{"compound": "lanthanum oxysulphide", "space_group": "C2/m, no. 12", "system": "under +1.2% of biaxial strain in the (10-10) plane", "method": "HSE06@PBE", "calculated largest spacing between adjacent energy levels near the Fermi level [eV]": 4.468, "calculated energy gap between occupied and unoccupied states [eV]": 4.468}
{"compound": "ordered Mg0.25Cd0.75S", "space_group": "P-43m, no. 215", "system": "Br substituting for S, 1 in 16", "method": "GGA-PBEsol", "calculated largest spacing between adjacent energy levels near the Fermi level [eV]": 1.348, "calculated energy gap between occupied and unoccupied states [eV]": 0.000}
{"compound": "ordered In0.75Ga0.25Te0.25Se0.75", "space_group": "P3m1, no. 156", "system": "neutral Se monovacancy (site 3 of 3), 32-atom cell", "method": "HSE06@PBE", "calculated largest spacing between adjacent energy levels near the Fermi level [eV]": 0.570, "calculated energy gap between occupied and unoccupied states [eV]": 0.570}
{"compound": "Cs2NaInF6 double perovskite", "system": "K substituting for Na, 1 in 4", "method": "HSE06@PBE", "calculated largest spacing between adjacent energy levels near the Fermi level [eV]": 7.473, "calculated energy gap between occupied and unoccupied states [eV]": 7.473}
{"compound": "ordered ScGa0.5Al0.5O3", "space_group": "R3, no. 146", "system": "Ce substituting for Sc (site 2 of 2), 1 in 8", "method": "GGA-PBEsol", "calculated largest spacing between adjacent energy levels near the Fermi level [eV]": 3.830, "calculated energy gap between occupied and unoccupied states [eV]": 0.172}
{"compound": "ordered Hf0.5Ti0.5O2", "space_group": "Pmc21, no. 26", "system": "In substituting for Ti, 1 in 4", "method": "GGA-PBEsol", "calculated largest spacing between adjacent energy levels near the Fermi level [eV]": 3.300, "calculated energy gap between occupied and unoccupied states [eV]": 0.087, "experimental value": "Hf0.5Ti0.5O2 (orthorhombic, Pbcn): optical gap = 3.42 eV (nanostructure, nanocrystalline sputtered film, allowed indirect transition, optical transmission)"}
{"compound": "GeSi3O8", "space_group": "C2", "method": "LAK", "calculated largest spacing between adjacent energy levels near the Fermi level [eV]": 5.428, "calculated energy gap between occupied and unoccupied states [eV]": 5.428}
{"compound": "barium calcium tungsten oxide", "space_group": "I4/m, no. 87", "system": "neutral O monovacancy (6-fold site), 30-atom cell", "method": "GGA-PBEsol", "calculated largest spacing between adjacent energy levels near the Fermi level [eV]": 2.261, "calculated energy gap between occupied and unoccupied states [eV]": 0.000, "experimental value": "undoped Ba2CaWO6 (I4/m): optical gap = 3.6 eV (at room temperature, from the onset of optical absorption)"}